First-principles data

Within r2SCAN, YRh3CdIn [P3m1] is found to have a volume per atom of 17.3 A^3/atom.
Within r2SCAN+rVV10, Ba2 Ge2 O1 Sc2 [I4/mmm] is found to have a volume per atom of 24.4 A^3/atom.
Within r2SCAN+rVV10, Sc2Cu4As5 [I4/mmm] is found to have a volume per atom of 16.2 A^3/atom.
Be1 Li1 Pt2 [P4/mmm] was studied in r2SCAN, where its volume per atom equals 11.8 A^3/atom.
Al1 As4 Li1 Sn2 [I-4] was studied in r2SCAN+rVV10, where its volume per atom equals 25.2 A^3/atom.
BWO (Bi₂WO₆) [Fmm2] was studied in r2SCAN+U, where its volume per atom equals 14.0 A^3/atom. Experiment gives Bi2WO6 (Pca21) a volume of 13.53 Å³/atom (296 K, diffraction).
H6 Mo1 Y2 Zr2 [I4/mmm] was studied in PBEsol, where its volume per atom equals 11.9 A^3/atom.
Al2 K1 Na1 S4 [I-4] was studied in r2SCAN+rVV10, where its volume per atom equals 23.2 A^3/atom.
Within rev-vdW-DF2, KAs4O6Cl [P6/mmm] is found to have a volume per atom of 17.8 A^3/atom. In experiments on it, the volume is 17.68 Å³/atom (diffraction).
Ac2 Ba5 Nb16 O40 [Pm] was studied in r2SCAN, where its volume per atom equals 13.8 A^3/atom.
Al2 Se2 Si1 Zn1 [I-4m2] was studied in r2SCAN+rVV10, where its volume per atom equals 23.0 A^3/atom.
Within r2SCAN, Ba1 O1 Si1 Sr2 [Imma] is found to have a volume per atom of 27.5 A^3/atom.
Within r2SCAN, Be1 Ir2 Pt1 [P4mm] is found to have a volume per atom of 12.8 A^3/atom.
Within r2SCAN+rVV10, Ge7 Si5 [P31m] is found to have a volume per atom of 21.4 A^3/atom.
Within r2SCAN, Cl1 H1 Mg1 S1 [Pmn2₁] is found to have a volume per atom of 17.5 A^3/atom.
Within r2SCAN+D4, GST-225 (Ge₂Sb₂Te₅) [P3m1] is found to have a volume per atom of 30.4 A^3/atom.
MgHgZn [P63/mmc] was studied in r2SCAN, where its volume per atom equals 18.9 A^3/atom.
Within r2SCAN, antifluorite dilithium telluride is found to have a volume per atom of 23.0 A^3/atom. Experiment gives Li2Te (Fm-3m) a volume of 22.93 Å³/atom (diffraction).
tetragonal BaTiO3 [P4mm] was studied in r2SCAN, where its volume per atom equals 13.0 A^3/atom. When BaTiO3 (P4mm) is measured, the volume is 12.86 Å³/atom (diffraction).
YRuP [Pnma] was studied in BEEF-vdW, where its volume per atom equals 17.2 A^3/atom.
Within r2SCAN+rVV10, Na3TlSe [P4/nmm] (no spin) is found to have a volume per atom of 26.4 A^3/atom.
Ga7 Li5 Pd4 Zn2 [P-3m1] was studied in r2SCAN, where its volume per atom equals 14.1 A^3/atom.
HfMnAs [Pnma] was studied in r2SCAN, where its volume per atom equals 15.9 A^3/atom.
Ga1 La3 [P6₃/mmc] was studied in r2SCAN, where its volume per atom equals 30.2 A^3/atom.
Cu1 Na2 O2 Rb1 [I4/mmm] was studied in r2SCAN+rVV10, where its volume per atom equals 16.6 A^3/atom.
Ba2 Br2 Cl4 Zn1 [I4/mmm] was studied in r2SCAN+rVV10, where its volume per atom equals 27.0 A^3/atom.
Nb5W [P4/mmm] was studied in r2SCAN, where its volume per atom equals 17.6 A^3/atom.
Within r2SCAN, sodium metaborate (NaBO₂) [R-3c] is found to have a volume per atom of 17.4 A^3/atom.
Within r2SCAN, Ni1 P1 Sr1 [P-6m2] is found to have a volume per atom of 19.8 A^3/atom.
As3 Cd4 Cs1 [P4/mmm] was studied in r2SCAN+rVV10, where its volume per atom equals 27.3 A^3/atom. As measured, it has a volume of 27.29 Å³/atom (200 K, diffraction).
Within r2SCAN, Au1 Pt1 [P4/nmm] is found to have a volume per atom of 16.4 A^3/atom.
Within r2SCAN, rubidium iodate (RbIO₃) [R3m] is found to have a volume per atom of 18.7 A^3/atom. Experiment gives RbIO3 (Pm-3m) a volume of 18.47 Å³/atom (diffraction).